Computed values

| compound | space group | case | theory | remark | result | expt. |
|---|---|---|---|---|---|---|
| YGa2Si2 | #164 | - | HSEsol+SOC | - | volume 19.6 Å³ per atom | - |
| ordered Hf0.8Zr0.2S1.8Te0.2 | #156 | +3% uniaxial strain along [11-20], other dimensions held | r2SCAN+SOC | - | density of states within about 0.4 eV of the Fermi level 0.188 states/eV per atom | - |
| CaGeIn4O8 | #160 | - | LDA | - | volume 13.5 Å³ per atom | - |
| Be3Cd5S8 | #160 | - | PBEsol | - | electron effective mass 0.19 electron masses | - |
| Fe2AlSi | #123 | -3.6% biaxial strain in the (100) plane | SCAN | - | density of states within about 0.2 eV of the Fermi level 0.672 states/eV per atom; mean Fermi velocity 3.244 10⁵ m/s; energy relative to the unstrained cell 51.54 meV/atom; mean in-plane stress, positive in tension -21.50 GPa | - |
| Pb2SeTe | R3m | - | HSE06 | - | calculated smallest direct gap 1.635 eV | PbSe0.5Te0.5 (alloy, Fm-3m): band gap = 0.3 eV (300 K, optical gap) |
| MgHfAg4 | #65 | - | HSE03 | - | bulk modulus 98 GPa | - |
| K2HfCl4Br2 | #87 | - | TM | - | volume 28.1 Å³ per atom | - |
| Al2SiSe | #122 | - | PBEsol | - | elastic Debye temperature 383.6 K | - |
| Ca2HfVSb4 | #10 | - | PBEsol | without LO-TO splitting | highest zone-center phonon 214 cm⁻¹ | - |
| AlB2N3 | #36 | at 8 GPa | r²SCAN | - | lowest optical phonon at the zone centre (negative if imaginary) 218.8 cm⁻¹; mean lattice thermal conductivity at 300 K 134.9 W/(m K); mean lattice thermal conductivity at 300 K with a single isotope of each element 141.8 W/(m K) | - |
| CaMg5As4 | P-3m1 | -3% biaxial strain in the (10-10) plane | r2SCAN+rVV10 | - | energy relative to the unstrained cell 14.09 meV/atom; mean in-plane stress, positive in tension -3.551 GPa | - |
| MgZn5S4Se2 | #156 | -1% biaxial strain in the (0001) plane | PBEsol | without LO-TO splitting | highest zone-center phonon 392 cm⁻¹ | - |
| beta1-Cu3Al | Fm-3m | - | PET-OMAD-S (machine-learned potential) | - | lowest optical phonon at the zone centre (negative if imaginary) 153.2 cm⁻¹ | - |
| Ti4AlC2S | P-6m2 | - | r²SCAN | - | formation energy -1.14 eV per atom | - |
| RbAsTe2 | #160 | - | HSE06 | - | calculated smallest direct gap 1.540 eV | - |
| KBaAs | #216 | - | PBEsol | - | formation energy -0.76 eV per atom | - |
| V4TeSe | Imma | - | r2SCAN+D3(BJ) | - | density 6.691 g/cm³; mean distance to the nearest neighbour 2.565 Å; lattice constant a 4.469 Å; lattice constant b 4.495 Å; lattice constant c 20.28 Å; mean distance from Se to its 5 nearest neighbours 2.513 Å | - |
| CaPdGa6 | P4/mmm | - | HSE06 | - | calculated band gap 0.00 eV | - |
| ordered Mg0.5Zn0.5O | #141 | -1.5% biaxial strain in the (001) plane | PBEsol | - | energy relative to the unstrained cell 4.279 meV/atom; mean in-plane stress, positive in tension -4.431 GPa | - |
| CsCl-type rhodium aluminide | - | - | HSE03 | without LO-TO splitting | highest zone-center phonon 283 cm⁻¹ | - |
| ordered Mg0.75Hg0.25S | #215 | at 3 GPa | PET-MAD-S 1.6 (machine-learned potential) | - | volume 22.4 Å³ per atom | - |
| TaVMoCu | #216 | - | vdW-DF2 | - | formation energy 0.13 eV per atom | - |
| CoPdCu | Imm2 | - | LDA | - | magnetic moment 0.66 μB per atom | - |